Simulation summary

- LiTiP₂Se₆ in R3, rhombohedral: r2SCAN+rVV10 mean atomic volume 23.1 Å³/atom
- CdB₂O₄ in P2₁/c, monoclinic: r2SCAN mean atomic volume 10.6 Å³/atom
- CuVCl₃ in P6₃/m, hexagonal: r2SCAN+rVV10 mean atomic volume 20.1 Å³/atom
- NbOs₂Ir in R3̄m, rhombohedral, spin-unpolarized: r2SCAN mean atomic volume 14.9 Å³/atom
- NaSbS2 in Fdd2: HSE06+D3 mean atomic volume 21.9 Å³/atom [experiment: NaSbS2 (P-1): volume = 23.95 Å³/atom (diffraction)]
- LiBF₄ in P1, triclinic: PBE0 mean atomic volume 14.1 Å³/atom [experiment: LiBF4 (P3121): volume = 12.67 Å³/atom (200 K, diffraction)]
- Li₃SCl in R3̄m, rhombohedral: r2SCAN mean atomic volume 17.4 Å³/atom
- VCr2B2 in Cmmm: r2SCAN mean atomic volume 9.1 Å³/atom
- Tl3VO4 in R3m: PBE mean atomic volume 21.1 Å³/atom
- CeThN₃ in C2/m, monoclinic: PBEsol mean atomic volume 15.1 Å³/atom
- Ag3TaS4 in P-43m: r2SCAN+rVV10 mean atomic volume 27.2 Å³/atom
- RbBe2F5 in P321: r2SCAN mean atomic volume 14.4 Å³/atom [experiment: RbBe2F5 (P1): volume = 14.31 Å³/atom (diffraction)]
- LuOCl in P213: r2SCAN mean atomic volume 17.1 Å³/atom
- Rb₂FeVO₅ in P2₁2₁2₁, orthorhombic: r2SCAN mean atomic volume 19.7 Å³/atom
- Pt₅SiSb in P4/mmm, tetragonal: r2SCAN mean atomic volume 16.1 Å³/atom
- KBaSb in P6̄2m, hexagonal: r2SCAN mean atomic volume 41.0 Å³/atom
- TaNb₄Se₄ in I4/m, tetragonal: r2SCAN+rVV10 mean atomic volume 18.7 Å³/atom
- NaTbO₂ in C2/m, monoclinic: r2SCAN mean atomic volume 13.8 Å³/atom
- TlAuO in I4̄m2, tetragonal: r2SCAN+rVV10 mean atomic volume 20.6 Å³/atom
- RhGeO₄ in I4₁md, tetragonal: r2SCAN mean atomic volume 9.9 Å³/atom
- AgIn₅Po₈ in C2, monoclinic, spin-unpolarized: r2SCAN+rVV10 mean atomic volume 37.5 Å³/atom
- LaIn₃ in Pm3̄m, cubic: r2SCAN mean atomic volume 27.1 Å³/atom
- Tl₂AgTaS₄ in Cm, monoclinic: r2SCAN+rVV10 mean atomic volume 26.4 Å³/atom [experiment: Tl2AgTaS4 (P21/c): volume = 25.83 Å³/atom (diffraction)]
- KAg₂Br₃ in Immm, orthorhombic: r2SCAN+rVV10 mean atomic volume 28.3 Å³/atom